Calculated properties

formula, space group, case, theory, remark, result, experiment
YSc₄In₂N₇, "R3m, no. 160", (112̄0)-plane biaxial strain: -1%, PET-OMAD-S (machine-learned potential), -, average volume per atom 11.8 Å^3/atom, -
Ge2Al2S5, P-3m1, -, LDA, doubtful: it includes the strain energy of another functional's geometry, E_form -0.75 eV/atom, -
SnSi₂O₆, "C2, no. 5", "-1.5% uniaxial deformation along [100], cell otherwise fixed", rigid-ion Morse (force field), -, strain energy Es 0.524 meV/atom; uniaxial stress σ (positive in tension) -0.719 GPa, -
GeC₃O₈, "C2, no. 5", -, HSE06@PBE, -, calculated band-gap energy 6.03 eV, -
InBAsSb, "R3m, no. 160", -, revPBE, -, average volume per atom 24.1 Å^3/atom, -
Ge₂BiSbSe₅, "Cm, no. 8", -, PET-OMat-S (machine-learned potential), without LO-TO splitting, highest Γ-point phonon frequency 199 cm^-1, -
TiCo₂Al₂, "I4/mmm, no. 139", -, PBE, -, E_form -0.33 eV/atom, -
Mo₃Al₅, "P4/mmm, no. 123", -, EAM (force field), -, isotropic shear modulus μ (Hill approximation) 23.03 GPa; Hill Young's modulus EH 62.13 GPa; elastic tensor component C11 97.82 GPa; elastic tensor component C12 80.02 GPa; elastic tensor component C13 53.38 GPa; elastic tensor component C33 72.07 GPa, -
AlPN₂, "P6̄m2, no. 187", -, PBE+D3(BJ), -, DOS within ~0.2 eV of EF 0.383 states/eV per atom, -
NaLiTa2O6, Cmmm, -, HSE03, -, calculated Eg^dir 3.971 eV, -
2H-InAs, -, -, r2SCAN, -, average volume per atom 28.3 Å^3/atom, InAs (F-43m): volume 27.79 Å³/atom (diffraction)
ordered Ga₀.₅Al₀.₅P, "Cm, no. 8", -0.75% uniaxial strain parallel to [010], SevenNet-0 (machine-learned potential), -, average volume per atom 20.8 Å^3/atom, -
HgZn3S4, P3m1, "+1.5% biaxial strain in the (0001) plane, other dimensions held", PBE, -, mean nearest-neighbour (NN) spacing 2.398 Å; minimum first-shell coordination distance d_min of S 2.363 Å; d_max from S to its first coordination shell 2.570 Å, -
TiTaAl2, Amm2, +1% biaxial strain in the (010) plane, PET-MAD-S 1.6 (machine-learned potential), -, strain energy Es 2.598 meV/atom; average in-plane stress (tensile positive) 2.472 GPa, -
CaMnSnO4, Imma, +3% uniaxial strain along [100], PBE, -, net magnetic moment μ 0.71 μB per atom, -
CuPt-ordered Ga2PAs, R3m, -, LDA, -, calculated band-gap energy 0.92 eV, "GaP0.5As0.5 (alloy, F-43m): band gap 2.05 eV"